First-principles data

r²SCAN0 run on cubic AgNa3F3Br in Pm-3m finished: volume = 16.9 Å^3/atom
HSE06 run on monoclinic BiPd4Ni in C2/m finished: volume = 15.7 Å^3/atom
SevenNet-l3i5 (machine-learned potential) run on cubic WV4Zr in F-43m finished: volume = 15.5 Å^3/atom
HISS run on rhombohedral barium manganate(V) (Ba3Mn2O8) in R-3m finished: volume = 15.4 Å^3/atom [lab value: volume = 15.53 Å³/atom (295 K, diffraction)]
WC run on rhombohedral BiSc2KO6 in R3, external pressure of 8 GPa finished: volume = 12.6 Å^3/atom
PBEsol run on FeMn2Pt2Ni4 in Immm (remark: not the ground state) finished: volume = 11.9 Å^3/atom
rMS-RPBEl run on GeSiO4 in Cmmm finished: volume = 8.7 Å^3/atom
CHGNet 0.3.0 (machine-learned potential) run on orthorhombic GaTiSi in Cmcm finished: volume = 15.3 Å^3/atom